Simulation summary

formula & symmetry & system & functional & remark & result & measured \\
\hline
MgGa2SnAs4 & I-42m & Al_Ga, 1/8 substitution & hybrid DFT (HSE06) & - & calculated widest gap near the Fermi level 1.225 eV; calculated gap between filled and empty levels 1.225 eV & - \\
BeCdHg6Se8 & P-42m & Va_Se^{0} (next to 1 Cd and 3 Hg), periodic cell with 32 atoms & evGW@r2SCAN & - & calculated widest gap near the Fermi level 0.988 eV; calculated gap between filled and empty levels 0.988 eV & - \\
scheelite ZrGeO4 & - & Mn_Ge, 1/4 substitution & r2SCANh & - & calculated widest gap near the Fermi level 2.759 eV; calculated gap between filled and empty levels 2.759 eV; net spin moment of the cell 3 μB; largest spin moment on one atom 2.591 μB & - \\
Sn3O4 & P2_1/c & Ir_Sn (6-fold site), 1/12 substitution & hybrid DFT (HSE06) & doubtful & calculated widest gap near the Fermi level 1.459 eV & Sn3O4 (P21/c): band gap = 2.61 eV (nanostructure, diffuse reflectance) \\
InAl3PSb3 & Pmm2 & Va_Sb^{0} (site 2 of 3), periodic cell with 32 atoms & DFT (r2SCAN) & doubtful: the cell, or its vacuum, may be too small for this result & calculated widest gap near the Fermi level 0.270 eV; calculated gap between filled and empty levels 0.270 eV & - \\
LiScC2O6 & R-3 & B_C, 1/8 substitution & HISS & - & calculated widest gap near the Fermi level 5.080 eV; calculated gap between filled and empty levels 1.926 eV; net spin moment of the cell 1 μB; largest spin moment on one atom 0.251 μB & - \\
AlBNP & R3m & Va_B^{0}, periodic cell with 64 atoms & HSE06+D3(BJ) & doubtful & calculated widest gap near the Fermi level 0.404 eV; net spin moment of the cell 0.500 μB; largest spin moment on one atom 0.074 μB & - \\
Mg3BN3 & P6_3/mmc & Pt_Mg (3-fold site), 1/24 substitution & hybrid DFT (HSE06) & - & calculated widest gap near the Fermi level 1.262 eV; calculated gap between filled and empty levels 0.000 eV & - \\
Ca2TiO4 & Fddd & neutral Ca vacancy, 28-atom cell & hybrid DFT (HSE06) & doubtful: the run may have ended in a false, metastable or unconverged electronic or spin state & calculated widest gap near the Fermi level 4.280 eV; calculated gap between filled and empty levels 0.000 eV; largest spin moment on one atom 0.404 μB & - \\
Zn2GeSiN4 & Pm & neutral N-on-Zn antisite (4-fold site), 32-atom cell & r2SCAN+D3(BJ) & - & calculated widest gap near the Fermi level 1.020 eV; calculated gap between filled and empty levels 1.020 eV & - \\
BaSrSe2O6 & R-3 & - & HSEsol & - & calculated widest gap near the Fermi level 5.647 eV; calculated gap between filled and empty levels 5.647 eV & - \\
La3MoO6 & R-3 & - & hybrid DFT (HSE06) & not the ground state & calculated widest gap near the Fermi level 2.540 eV; calculated gap between filled and empty levels 2.540 eV; largest spin moment on one atom 2.050 μB & - \\
RbSO4F & P-1 & P_S, P doping level: 25% & hybrid DFT (HSE06) & doubtful: the cell isn't fully relaxed & calculated widest gap near the Fermi level 3.498 eV; calculated gap between filled and empty levels 2.210 eV; net spin moment of the cell 1 μB; largest spin moment on one atom 0.408 μB & - \\
Sr3Lu4O9 & R3 & Er_Lu (site 1 of 4), 1/8 substitution & hybrid DFT (HSE06) & doubtful & calculated widest gap near the Fermi level 5.058 eV & - \\
NaAgCl6 & P-1 & Br_Cl (3-fold site), 1/24 substitution & DFT (LDA) & - & calculated widest gap near the Fermi level 1.524 eV; calculated gap between filled and empty levels 0.781 eV & - \\
SnSiO4 & Cmmm & - & DFT-PBEsol & - & calculated widest gap near the Fermi level 2.109 eV; calculated gap between filled and empty levels 2.109 eV & - \\
MgBeSi2P4 & I-4 & Cd_Mg, 1/4 substitution & GW (G₀W₀@r2SCAN) & - & calculated widest gap near the Fermi level 2.024 eV; calculated gap between filled and empty levels 2.024 eV & - \\
HgO & C2/c & Ag_Hg, 1/18 substitution & r2SCAN+D3(BJ) & - & calculated widest gap near the Fermi level 0.481 eV; calculated gap between filled and empty levels 0.481 eV & undoped HgO (montroydite, Pnma): band gap = 1.9 eV \\
InGaAl2P4 & R3m & Va_Ga^{0}, periodic cell with 32 atoms & DFT (LDA) & doubtful & calculated widest gap near the Fermi level 0.895 eV & - \\
AgCrO3F & C2/m & N substituting for O (1-fold site), 8.33% N & optB88-vdW & - & calculated widest gap near the Fermi level 0.987 eV; calculated gap between filled and empty levels 0.296 eV & - \\
Rb2KAg3Sb2 & R-3m & neutral K-on-Rb antisite, 32-atom cell & DFT (r2SCAN) & - & calculated widest gap near the Fermi level 1.561 eV; calculated gap between filled and empty levels 1.561 eV & - \\
LiLa2CuO2S2 & P-4m2 & Va_Cu^{0}, periodic cell with 32 atoms & DSH & - & calculated widest gap near the Fermi level 3.693 eV; calculated gap between filled and empty levels 0.000 eV & - \\
Sn2TiO4 & P42/mbc & Si substituting for Ti, 1 in 4 & DFT-PBEsol & - & calculated widest gap near the Fermi level 0.976 eV; calculated gap between filled and empty levels 0.976 eV & undoped Sn2TiO4 (P42/mbc): band gap = 1.5 eV (powder, surface photovoltage spectroscopy) \\
CdPdPt2O6 & Cmmm & Hg substituting for Cd, 1 in 4 & optPBE-vdW & - & calculated widest gap near the Fermi level 0.390 eV; calculated gap between filled and empty levels 0.390 eV & - \\